Calculated properties

Within DFT-r2SCAN, trigonal GeSi5 [P3m1, #156] (-1.5% equibiaxial strain in (0001)) is found to have a lattice parameter a of 3.813 Å, a length of lattice vector c of 9.534 Å, a density of 2.947 g/cm³, a ⟨d_NN⟩ of 2.344 Å, a minimum distance from Si to its nearest neighbors of 2.340 Å and a first-shell Si bond distance (max.) of 2.398 Å. monoclinic Hf2GeS4Se2 [Cm, #8] (-1% [010] uniaxial strain) was studied in r2SCAN+D3(BJ), where its lattice parameter a equals 6.408 Å, its unit cell dimension b equals 10.71 Å, its length of lattice vector c equals 6.077 Å, its density equals 5.699 g/cm³, its ⟨d_NN⟩ equals 2.404 Å and its minimum distance from S to its nearest neighbors equals 2.271 Å. Within DFT-r2SCAN, WZ aluminum arsenide (-3.6% [0001] uniaxial strain) is found to have a lattice parameter a of 4.033 Å, a length of lattice vector c of 6.349 Å, a density of 3.783 g/cm³, a ⟨d_NN⟩ of 2.422 Å, a minimum distance from As to its nearest neighbors of 2.422 Å and a first-shell As bond distance (max.) of 2.447 Å. Experiment gives unstrained AlAs (zincblende, F-43m) a density of 3.76 g/cm³. trigonal SnPb2SSe2 [P-3m1, #164] was studied in DFT-r2SCAN, where its lattice parameter a equals 4.283 Å, its length of lattice vector c equals 10.50 Å, its density equals 7.198 g/cm³, its ⟨d_NN⟩ equals 3.005 Å, its minimum distance from Sn to its nearest neighbors equals 3.013 Å and its first-shell Sn bond distance (max.) equals 3.013 Å. Within DFT-r2SCAN, orthorhombic Ni2W [Cmcm, #63] is found to have a lattice parameter a of 7.690 Å, a unit cell dimension b of 4.479 Å, a length of lattice vector c of 4.212 Å, a density of 13.79 g/cm³ and a ⟨d_NN⟩ of 2.520 Å. tetragonal ZnLiCsO2 [I-4m2, #119] was studied in DFT-r2SCAN, where its lattice parameter a equals 3.572 Å, its length of lattice vector c equals 11.95 Å, its density equals 5.166 g/cm³ and its ⟨d_NN⟩ equals 2.256 Å. Within DFT-r2SCAN, tetragonal Cu4S3O [I-42m, #121] (P = 7.5 GPa) is found to have a lattice parameter a of 4.468 Å, a length of lattice vector c of 11.71 Å, a density of 5.205 g/cm³, a ⟨d_NN⟩ of 2.062 Å, a minimum distance from Cu to its nearest neighbors of 1.973 Å and a first-shell Cu bond distance (max.) of 2.254 Å. trigonal ditantalum silicide [P-3m1, #164] was studied in DFT-r2SCAN, where its lattice parameter a equals 3.343 Å, its length of lattice vector c equals 5.431 Å, its density equals 12.32 g/cm³, its ⟨d_NN⟩ equals 2.543 Å, its minimum distance from Ta to its nearest neighbors equals 2.543 Å and its first-shell Ta bond distance (max.) equals 2.866 Å. Measurements on Ta2Si (tetragonal, I4/mcm) find a density of 13.54 g/cm³ (X-ray density). Within DFT-r2SCAN, Hf2GeN4 [I-42d] (-1.2% uniaxial strain along [001]) is found to have a lattice parameter a of 7.359 Å, a length of lattice vector c of 6.542 Å, a density of 9.105 g/cm³, a ⟨d_NN⟩ of 1.914 Å, a minimum distance from N to its nearest neighbors of 1.855 Å and a first-shell N bond distance (max.) of 2.181 Å. Si4S7O [P1] was studied in DFT-HSE06, where its lattice parameter a equals 5.721 Å, its unit cell dimension b equals 5.736 Å, its length of lattice vector c equals 7.970 Å, its density equals 2.245 g/cm³, its ⟨d_NN⟩ equals 1.994 Å and its minimum distance from O to its nearest neighbors equals 1.622 Å. alpha-CF4 [C2/c] (at 1 GPa) was studied in HSE06+D3 (remark: doubtful: the pseudopotential, basis or grid may have caused an error), where its lattice parameter a equals 8.262 Å, its unit cell dimension b equals 4.148 Å, its length of lattice vector c equals 8.073 Å, its density equals 2.417 g/cm³ and its volume change equals -9.877 %. When CF4 (C2/c) is measured, a = 8.435, b = 4.32, c = 8.48 Å (diffraction, on the paper's own axes). Within DFT-r2SCAN, LuScTi4Co6 [I4/mmm] (at 2.5 GPa) is found to have a lattice parameter a of 4.278 Å, a length of lattice vector c of 18.51 Å, a density of 7.501 g/cm³, a ⟨d_NN⟩ of 2.580 Å, a minimum distance from Co to its nearest neighbors of 2.518 Å and a first-shell Co bond distance (max.) of 3.025 Å.